1. rhombohedral ZrSrO₃ (R-3, rhombohedral): PET-OMat-S (machine-learned potential) volume per atom 15 Å^3/atom [experiment: ZrSrO3 (Pnma): volume 13.79 Å³/atom (diffraction)]
2. cubic FeBaO₃ (Pm-3m, cubic): r²SCAN+SOC magnetic moment 0.8 μ_B/atom [experiment: saturation moment per atom 0.7 μB (cubic perovskite, powder, in a saturating field, magnetisation)]